* Rb$_2$SnTe$_4$ (space group Pnma, no. 62): r2SCAN meta-GGA volume per atom 40.8 A^3/atom
* Bi$_2$Ti$_2$O$_7$(01$\bar{1}$3) surface (space group P3$_2$, no. 145): r2SCAN meta-GGA (remark: perhaps lowered by a distortion) specific surface energy 0.82 J m-2
* Ag2Sn2Si3P6 (space group I-42m): r2SCAN meta-GGA volume per atom 21.0 A^3/atom
* Sc2(CN2)3 (space group R-3c), temperature: 300: r2SCAN meta-GGA lattice thermal conductivity along the most conductive direction at 300 K (BTE, r2SCAN) 6.29 W/mK, r2SCAN-BTE orientationally averaged lattice thermal conductivity at 300 K in the isotopically pure limit 4.84 W/mK, fractional four-phonon contribution to the inverse lifetime of heat-carrying phonons at 300 K from Boltzmann transport theory at the r2SCAN level 39.9 %, thermal-conductivity-weighted median phonon mean free path at 300 K from r2SCAN BTE calculations 15.2 nm, r2SCAN phonon thermal conductivity in the a direction at 300 K from Boltzmann transport theory 4.11 W/mK, lattice contribution to the thermal conductivity along b at 300 K (Boltzmann transport, r2SCAN meta-GGA) 4.11 W/mK
* TaCoSb (space group F-43m): r2SCAN meta-GGA mass density 11.53 g/cm³, ΔE vs. competing phases 214 meV per atom, E$_{coh}$ per atom 5.16 eV per atom, density of states at the Fermi energy 0.95 per eV per atom
* TiTeSe2O8 (space group C2/c): HSE06, on the structure from r²SCAN+rVV10 optical dielectric constant ε$_∞$ calculated with HSE06 4.18
* CaCuZn4 (space group P-6m2), (21-30) surface: DFT (PBEsol) specific surface energy 1.18 J m-2
* LuMgZn$_2$ (space group Fm$\bar{3}$m, no. 225): phonons alone in r²SCAN, at 300 K electron MFP at 300 K from r²SCAN 14.9 nm
* Bi$_2$TeS$_2$ (space group Pnma, no. 62): r2SCAN meta-GGA mass density 6.88 g/cm³, ΔE vs. competing phases 43 meV per atom, E$_{coh}$ per atom 2.88 eV per atom
* NaTl$_2$AgMo$_9$Se$_{11}$ (space group Cc, no. 9), temperature: 300: Boltzmann equation in r²SCAN κ$_l$,avg (300 K, phonon BTE, r2SCAN) 0.29 W/mK, κ$_{lat}$ along the lowest-conductivity axis (T = 300 K, BTE, r²SCAN) 0.27 W/mK, highest-to-lowest directional ratio of lattice thermal conductivity κ$_l$ at 300 K obtained by solving the BTE with r2SCAN force constants 1.22, mean fractional phonon linewidth ⟨Γ/ω⟩ at T = 300 K from r²SCAN 4.0 %, relative coherence contribution to the lattice thermal conductivity at 300 K (r2SCAN) 65 %
* CaSc$_3$O$_2$N$_2$ (space group R$\bar{3}$m, no. 166): r2SCAN meta-GGA magnetic moment per atom 0.00 Bohr magnetons per atom
* HgZnSe$_2$ (space group P3$_2$21, no. 154): r²SCAN+rVV10 r2SCAN phonon thermal conductivity in the a direction at 300 K from Boltzmann transport theory 1.57 W/mK, lattice contribution to the thermal conductivity along b at 300 K (Boltzmann transport, r2SCAN meta-GGA) 1.57 W/mK, κ$_L$ along c at 300 K (r2SCAN-BTE) 1.13 W/mK, thermal-conductivity-weighted median phonon mean free path at 300 K from r2SCAN BTE calculations 40.4 nm, r2SCAN-BTE orientationally averaged lattice thermal conductivity at 300 K in the isotopically pure limit 1.43 W/mK, fractional four-phonon contribution to the inverse lifetime of heat-carrying phonons at 300 K from Boltzmann transport theory at the r2SCAN level 13.1 %
* Rb$_2$Tl$_2$PdSn$_2$Te$_9$ (space group Fmmm, no. 69): HSE06 hybrid DFT computed smallest direct gap 0.95 eV, computed band gap including spin-orbit coupling 0.46 eV
* TiNbB$_4$ (space group Immm, no. 71): r2SCAN meta-GGA magnetic moment per atom 0.00 Bohr magnetons per atom
* CuSbS2 (space group C2/c): r²SCAN+rVV10 volume per atom 20.8 A^3/atom [experimental value: CuSbS2 (Pnma): volume 20.70 Å³/atom (diffraction)]
* LiMgZnPS (space group P3m1, no. 156): DFT (PBEsol) volume per atom 16.4 A^3/atom
* Zr2TiN4 (space group Pnma): HSE06 hybrid DFT high-frequency relative permittivity 9.53, lowest zone-center optical phonon frequency -93 cm⁻¹, max. Gamma-point phonon frequency (incl. LO/TO splitting) 840 cm⁻¹
* AgGaAl2Sb2Te2 (space group P-4m2): r²SCAN+rVV10 mass density 5.12 g/cm³, ΔE vs. competing phases 18 meV per atom, E$_{coh}$ per atom 3.33 eV per atom
* CdZnO$_2$ (space group Pmc2$_1$, no. 26): a switching path (energies and Berry phases in r²SCAN) intrinsic coercive field 9.8 MV/cm
* MgNiO$_2$ (space group R$\bar{3}$m, no. 166), temperature: 300: r²SCAN+U (remark: without scattering by spins) lattice thermal conductivity along the most conductive direction at 300 K (BTE, r2SCAN+U) 22.96 W/mK, orientation-averaged κ$_{ph}$ at 300 K with all elements monoisotopic (Boltzmann transport, r2SCAN with a Hubbard U correction) 21.48 W/mK, a-axis lattice thermal conductivity κ$_{lat}$ at 300 K (r2SCAN+U, phonon BTE) 22.96 W/mK, b-axis κ$_L$ at 300 K from the phonon BTE with r2SCAN+U 22.96 W/mK, lattice thermal conductivity along the c axis at 300 K (BTE, r2SCAN+U) 15.22 W/mK
* SrCdO2 (space group Pnma): HSE06 with spin-orbit coupling where it matters, over all directions conduction-band effective mass 0.32 m_0
* Zr6ReOs2 (space group I4/mmm): revTPSS volume per atom 18.9 A^3/atom
* BiTe$_4$I (space group P3m1, no. 156), temperature: 600, bands: hse06, carriers: holes, doping: 19: AMSET without the carriers' screening of phonons (r²SCAN's bands fitted to HSE06's, with spin-orbit coupling) S (AMSET, p = 10¹⁹ cm⁻³, T = 600 K) 285 uV/K, peak thermoelectric power factor (PF) for holes calculated with AMSET at 600 K 6.4 μW/(cm K²), peak thermoelectric power factor (PF) for holes along the most favorable axis calculated with AMSET at 600 K 9.4 μW/(cm K²), p-type power factor anisotropy at 600 K (AMSET, best-axis peak over worst-axis value at the same doping) 14.3, dimensionless figure of merit at 600 K, optimized over hole concentration, for an assumed phonon thermal conductivity 0.32
* MgTiTeO6 (space group P312): r²SCAN+U volume per atom 10.3 A^3/atom